Within a learned potential, in random cells that it relaxed and DFT didn't, Ti3Ru6AlSi2 in Immm (pair: Al Si) is found to have an E_ord (MLIP energies, cells relaxed with the MLIP and not DFT) of 1 meV per atom.

Within HSEsol, zinc-blende HgS is found to have an atomic volume of 25 Å^3/atom. Experiment gives it a volume of 25.05 Å³/atom (diffraction).

CsAuTe in R-3 was studied in r2SCAN+rVV10, where its formation energy equals -0.7 eV per atom.

ScHf3Pt4Ge4 in P-43m was studied in r²SCAN, where its formation energy equals -1.1 eV per atom.

Ba3PbSe4 in Pm-3m was studied in r2SCAN+rVV10, where its shear modulus G equals 23 GPa and its Young's modulus equals 59 GPa.

the RbCuZnTe2 (001) surface in I-4m2 was studied in r2SCAN+rVV10 (remark: the crystal distorts in a learned potential), where its semi-local DFT ionization potential (IP) equals 1.76 eV and its semilocal electron affinity χ = E_vac − EC equals 0.48 eV.

Sr2TiGeO6 in Fm-3m was studied in r²SCAN, where its decomposition energy ΔEd (compound minus competing phases) equals 9 meV per atom.

Within r²SCAN, Pd2GeP in Pmc2_1 is found to have a density of 8.34 g/cc, a decomposition energy ΔEd (compound minus competing phases) of 148 meV per atom, a cohesive energy (E_coh) of 4.20 eV per atom and a N(EF) of 0.43 per eV per atom.

Within r²SCAN, the Mn2Co11Pt7 (001) surface in P-1 is found to have a work function φ of 4.8 eV.

Within r2SCAN+rVV10, rhombohedral C60 polymer (C) in R-3m is found to have a net spin moment of 0.0 μ_B/atom.

Sr3SiO in P63cm was studied in HSE, where its atomic volume equals 26 Å^3/atom. Experimentally, Sr3SiO (Pnma) has a volume of 25.54 Å³/atom (diffraction).

A (10-10)-oriented surface of millerite (NiS) in R3m (slab: large) was studied in learned potential, on a structure that it relaxed and DFT didn't, where its E_ads(H) from an ML potential on its own relaxed geometry without DFT relaxation equals -0.55 eV, its E_ads(S) from an ML potential on its own relaxed geometry without DFT relaxation equals 0.23 eV and its hydrogen adsorption energy minus sulfur adsorption energy from a machine-learning force field (MLFF), on an MLFF-optimised structure not optimised by DFT equals -0.77 eV.